Formula & Symmetry & Functional & Remark & Result & expt. \\
\hline
orthorhombic CsCaClBr$_2$ & Cmcm, #63 & r2SCAN & without LO-TO splitting & top zone-centre optical mode 224 cm⁻¹ & - \\
tetragonal BaPbCoGe$_2$ & I4mm, #107 & optB88-vdW & - & electronic density of states near the Fermi level (within about 0.2 eV) 0.629 states/eV per atom & - \\
monoclinic Mg$_4$Zn$_3$CdSe$_8$ & C2, #5 & HSE06 & - & calculated minimum direct band gap 2.837 eV & - \\
ZrTe3 & P4/mmm & LDA & - & mean atomic volume 27.0 Å3/atom & ZrTe3 (P21/m): volume 28.95 Å³/atom (293 K, diffraction) \\